Computed values

Task: estimate the r²SCAN+SOC result for Sn₂Zn₂Sr (P2₁/m).
Answer: formation energy per atom -0.4 eV atom⁻¹

Q: What does HSE06 give for the PtCo₂Ir (112̄0) surface (R3̄m) (5.3 Å film)?
A: The electron work function is 4.6 eV.

Q: What does LDA give for a freestanding sheet of SnAt₂ (P6₃mc) (3 layers)?
A: The conduction band minimum below the vacuum level is 4.4 eV.

Task: estimate the EAM (force field) result for Ag₃Pt (R3̄m).
Answer: elastic stiffness constant C44 31.03 GPa, VRH Poisson's ratio 0.356, polycrystalline longitudinal elastic wave velocity vl 3.697 km s⁻¹, isotropic aggregate VS 1.748 km s⁻¹ and ΘD (elastic) 232.0 K

Experiment gives bulk Li2TeS3 (P21/c) a band gap of 1.95 eV (powder, diffuse reflectance).
Task: estimate the r2SCAN result for the (010) surface of Li2TeS3 (P21/c) (11.3 Å film).
Answer: computed E_gap 0.0 eV

Q: What does MACE-MPA-0 (machine-learned potential) give for CrVGe₂O₈ (Imm2)?
A: The incompressibility is 195 GPa.

Q: What does HSE06 give for the Mg(Li) defect in LiH₂AsOF₆ (Imma) (1 in 4) (remark: doubtful: two programs disagree under PBEsol)?
A: The ΔE_sub is 0.0 eV.

Q: What does r2SCAN give for SnNiMn (F4̄3m)?
A: The formation energy per atom is -0.2 eV atom⁻¹.

Q: What does PBEsol give for the As(Ge) defect (site 1 of 8) in SnGe₈Si₃ (P3m1) (1 in 32)?
A: The ΔE_sub is 0.4 eV.

Q: What does r²SCAN+D3(BJ)-ATM give for Sb substituting for Ti in Hf2TiSiO8 (I-4m2) (1 in 4)?
A: The computed maximum gap around the Fermi energy is 2.788 eV and the computed energy gap between occupied and unoccupied states is 0.763 eV.

Q: What does HSE06 give for the neutral Hᵢ defect in Al₅Ir (I4/mcm) (24-atom cell)?
A: The electronic density of states near the Fermi level (within about 0.4 eV) is 0.192 states/eV per atom.

Q: What does PET-OMat-S (machine-learned potential) give for the Sn₄AuNi₂ (101̄1) surface (R3̄m) (10.9 Å film)?
A: The γ_surf is 0.7 J m-2.